{"formula": "CaMg2Sb2", "sg": "P-3m1", "case": "-1% uniaxial strain along [11-20]", "xc": "PBE", "remark": "without LO-TO splitting", "highest zone-center phonon frequency [cm⁻¹]": 241}
{"formula": "Ba2ZrSnO6", "sg": "P4/mmm", "case": "+2.4% (001) biaxial strain, out-of-plane dimension fixed", "xc": "LDA", "hole mass (harmonic mean over directions) [m_e]": 1.341, "energy relative to the unstrained cell [meV/atom]": 19.13, "mean in-plane stress, positive in tension [GPa]": 8.526}
{"formula": "Cd4PTe2Br", "sg": "Pmm2", "case": "+2.4% strain applied along the [100] axis", "xc": "GLLB-SC", "hole mass (harmonic mean over directions) [m_e]": 0.385}
{"formula": "Ge2ZrNbO6", "sg": "Pmm2", "xc": "PBEsol", "density [g/cm³]": 5.263, "mean distance to the nearest neighbour [Å]": 1.989, "lattice constant a [Å]": 3.969, "lattice constant b [Å]": 7.979, "lattice constant c [Å]": 4.238, "mean distance from the Nb site to its 5 nearest neighbours [Å]": 1.980}
{"formula": "Cs4BiNbCl12", "sg": "R-3m", "xc": "MACE-MPA-0 (machine-learned potential)", "remark": "doubtful: it relaxed to a cell whose proportions differ from the given one's by over 8%", "formation energy [eV per atom]": -1.71}
{"formula": "ScCu2", "sg": "I4/mmm", "xc": "LDA", "density of states within about 0.2 eV of the Fermi level [states/eV per atom]": 0.362, "mean Fermi velocity [10⁵ m/s]": 5.176}
{"formula": "ordered Hf0.5Zr0.5TaSi2", "sg": "Pmmm", "xc": "PET-MAD-S 1.6 (machine-learned potential)", "volume [Å³ per atom]": 16.8}
{"formula": "ordered Sn0.2Ge0.8S0.2Se0.8", "sg": "C2/m", "case": "(001) plane strained biaxially by +1.5%", "xc": "PET-OMAD-S (machine-learned potential)", "energy relative to the unstrained cell [meV/atom]": 3.029, "mean in-plane stress, positive in tension [GPa]": 1.464}
{"formula": "InAuO", "sg": "P-42m", "xc": "r2SCAN", "volume [Å³ per atom]": 20.0}
{"formula": "CoNi3", "sg": "R-3m", "xc": "r2SCAN", "net magnetic moment [μB per atom]": 0.99, "experiment": "CoNi3 (alloy, Fm-3m): saturation moment per atom = 0.9625 μB (magnetic induction)"}
{"formula": "L11 PtCu", "sg": "R-3m", "xc": "WC", "density of states within about 0.2 eV of the Fermi level [states/eV per atom]": 0.430, "mean Fermi velocity [10⁵ m/s]": 7.367}
{"formula": "ordered Hf0.5Zr0.5S2", "sg": "P-3m1", "case": "(0001) plane strained biaxially by +4.5%", "xc": "GW (G0W0@PBE)", "theoretical band gap [eV]": 1.78}